{"formula": "CsPbI2Br", "sg": "Pmmm, No. 47", "case": "relaxed from Pmmm", "xc": "DFT-PBEsol", "heat of formation [eV atom⁻¹]": -1.2}
{"formula": "Ru2Co2PtAl5", "sg": "P4mm, No. 99", "case": "+2.4% strain along the [001] axis, no transverse cell relaxation", "xc": "MACE-MPA-0 (machine-learned potential)", "strain energy per atom [meV per atom]": 6.725, "σ (uniaxial, tension positive) [GPa]": 6.568}
{"formula": "MgHgW2O8", "sg": "P2, No. 3", "xc": "DFT-PBEsol", "remark": "doubtful", "effective mass of electrons [m0]": 1.61}
{"formula": "smithsonite (ZnCO3)", "sg": "R-3c", "case": "+3% biaxial strain in the (10-10) plane", "xc": "DFT-PBE", "hole eff. mass (directional harmonic avg.) [m0]": 1.619, "strain energy per atom [meV per atom]": 8.674, "mean in-plane stress σ∥ (positive = tensile) [GPa]": 4.596}
{"formula": "Nb2CSi", "sg": "Pmmn", "case": "at 3 GPa", "xc": "TPSS", "electronic density of states near the Fermi level (within about 0.2 eV) [states/eV per atom]": 0.530}
{"formula": "Sb2Te3", "sg": "Pnma, No. 62", "xc": "r2SCAN+D3(BJ)", "calculated bandgap [eV]": 0.6, "measured": "Sb2Te3 (phase not stated): band gap = 0.3 eV (thermal gap, slowly crystallized samples; zero gap also reported)"}
{"formula": "BaSrHf2O6", "sg": "P4_2/mcm, No. 132", "xc": "DFT-PBE", "energy per atom referenced to the I-42m atomic arrangement [meV per atom]": 2.075}
{"formula": "RbMnH3", "sg": "Pm-3m, No. 221", "xc": "PW91", "calculated bandgap [eV]": 1.3}
{"formula": "Pr2CoTiO6", "sg": "Fm-3m, No. 225", "xc": "DFT-PBEsol", "density of states at the Fermi energy [states/eV per atom]": 2.008, "maximum atom-resolved spin moment [μ_B]": 2.114}
{"formula": "V5Fe4Zn3O16", "sg": "P-4m2, No. 115", "xc": "DFT (r2SCAN)", "calculated Eg sampled on the k-grid (possibly larger than the full-zone gap, set to 0 when less than 0.1 eV) [eV]": 0.00}
{"formula": "SnSiO4", "sg": "Cmmm, No. 65", "case": "+1.6% equibiaxial strain in (100)", "xc": "r2SCAN+D3(BJ)", "calculated min. direct gap [eV]": 2.240}
{"formula": "NbSi2C2Sn", "sg": "Imm2, No. 44", "case": "P = 3 GPa", "xc": "DFT (r2SCAN)", "electronic density of states near the Fermi level (within about 0.2 eV) [states/eV per atom]": 0.412}
{"formula": "rock-salt LiBr", "sg": "Fm-3m", "xc": "PBE+D3", "volume [A^3/atom]": 20, "measured": "volume = 20.81 Å³/atom (diffraction)"}
{"formula": "Y2O2Te", "sg": "I4/mmm", "case": "+2% biaxial strain in the (001) plane", "xc": "revPBE", "hole eff. mass (directional harmonic avg.) [m0]": 0.440}
{"formula": "TaNbRu5Pt", "sg": "Pmm2, No. 25", "case": "-1% equibiaxial strain in (001)", "xc": "MACE-MPA-0 (machine-learned potential)", "volume [A^3/atom]": 15}
{"formula": "Mg2Zn", "sg": "P-62m, No. 189", "xc": "revPBE", "heat of formation [eV atom⁻¹]": 0.0}
{"formula": "Hf2WVO8", "sg": "Cmmm, No. 65", "xc": "optB88-vdW", "net magnetization [Bohr magnetons per atom]": 0.3}
{"formula": "NbTaTi2Si4", "sg": "Pmmm, No. 47", "xc": "DFT-PBEsol", "heat of formation [eV atom⁻¹]": -0.5}
{"formula": "Lu2ScAlO6", "sg": "P4/mmm, No. 123", "xc": "DFT-PBEsol", "effective mass of electrons [m0]": 0.46}
{"formula": "Fe3Se4", "sg": "C2/m, No. 12", "case": "-1.6% equibiaxial strain in (010)", "xc": "CHGNet 0.3.0 (machine-learned potential)", "volume [A^3/atom]": 16, "measured": "unstrained Fe3Se4 (C2/m): volume = 17.70 Å³/atom (diffraction)"}
{"formula": "Ba2ZrTiO6", "sg": "P4/mmm", "case": "+2% biaxial strain in the (110) plane", "xc": "DFT (r2SCAN)", "strain energy per atom [meV per atom]": 10.79, "mean in-plane stress σ∥ (positive = tensile) [GPa]": 6.364}
{"formula": "LiFeO2", "sg": "P63mc", "case": "+1.5% biaxial strain in the (0001) plane", "xc": "MACE-MPA-0 (machine-learned potential)", "remark": "not the ground state", "strain energy per atom [meV per atom]": 4.930, "mean in-plane stress σ∥ (positive = tensile) [GPa]": 5.304}
{"formula": "tetragonal Sr2MgWO6", "case": "-2% equibiaxial strain in (001)", "xc": "PBE0", "calculated min. direct gap [eV]": 5.249, "measured": "unstrained Sr2MgWO6 (I4/m): optical gap = 3.6 eV (onset of absorption, approximate)"}
{"formula": "InAlPAs", "sg": "P3m1, No. 156", "case": "-1.6% equibiaxial strain in (0001)", "xc": "revPBE+D3(BJ)", "strain energy per atom [meV per atom]": 5.783, "mean in-plane stress σ∥ (positive = tensile) [GPa]": -2.523}
{"formula": "W2SeTe3", "sg": "Pm", "case": "+3% uniaxial strain along [010], other dimensions held", "xc": "r2SCAN+rVV10", "calculated bandgap [eV]": 0.0}
{"formula": "Au2CuSn3", "sg": "P-3m1, No. 164", "case": "uniaxial [0001] strain of +1.5%", "xc": "PET-OMat-S (machine-learned potential)", "strain energy per atom [meV per atom]": 1.233, "σ (uniaxial, tension positive) [GPa]": 1.155}
{"formula": "HgZnSn2O6", "sg": "R3, No. 146", "case": "+1.2% equibiaxial strain in (0001)", "xc": "DFT-PBE", "calculated min. direct gap [eV]": 0.535}
{"formula": "In2GaSb3", "sg": "Cc, No. 9", "case": "+0.5% equibiaxial strain in (010)", "xc": "DFT (r2SCAN)", "volume [A^3/atom]": 33}
{"formula": "Zr2FeSe2S2", "sg": "Cm", "case": "-1% biaxial strain in the (001) plane", "xc": "DFT-PBE", "volume [A^3/atom]": 21}
{"formula": "TaTi2CoSi4", "sg": "Pmmm, No. 47", "xc": "DFT-PBEsol", "electronic density of states near the Fermi level (within about 0.2 eV) [states/eV per atom]": 0.819}
{"formula": "Zn3SSe2", "sg": "I-4m2, No. 119", "case": "-3% strain along the [001] axis, no transverse cell relaxation", "xc": "Stillinger-Weber (force field)", "softest optical mode frequency at q = 0 (negative if unstable) [1/cm]": 96.44}
{"formula": "rhombohedral Sb", "sg": "R-3m, No. 166", "xc": "WC", "volume [A^3/atom]": 31, "measured": "volume = 29.99 Å³/atom (78 K, diffraction)"}